Computed values

| Compound | Symmetry | Theory | Result | experiment |
|---|---|---|---|---|
| Y-Pt-In compound YPt2In | #225 | r²SCAN | net magnetic moment μ 0.00 μB per atom | - |
| cupric chloride | #58 | r2SCAN+rVV10 | bulk modulus 26 GPa | - |
| 15R-ZnS | R3m | HSE | calculated Eg 3.46 eV | ZnS (phase not stated): band gap 3.8 eV (298 K) |
| cesium platinum chromium sulfide Cs4Pt3Cr3S8 | #35 | GGA-PBE | V/N 28.0 Å³/atom | - |
| lead gallium chloride Pb2GaCl7 | #36 | HSE | calculated smallest direct band-gap energy Eg,dir 4.86 eV | - |
| vacancy-ordered double perovskite rubidium hexaiodostannate(IV) | #128 | GGA-PBE | calculated Eg 0.67 eV | - |
| copper manganese oxide CuMnO2 | #15 | r2SCAN+U | ΔEf -1.48 eV/atom | - |
| magnesium dichloride | #162 | r2SCANh | net magnetic moment μ 0.00 μB per atom | - |
| La-Ni-Cd-Sn compound La6NiCdSn | #71 | r²SCAN | ΔEf -0.34 eV/atom | - |
| lead diiodide | #123 | GGA-PBE | net magnetic moment μ 0.00 μB per atom | - |
| scandium cobalt nickel silicide Sc2CoNi3Si4 | #115 | r²SCAN | shear modulus 75 GPa; modulus of elasticity 193 GPa | - |
| rutile manganese difluoride | #136 | r2SCAN+U+rVV10 | V/N 13.1 Å³/atom | volume 13.11 Å³/atom (diffraction) |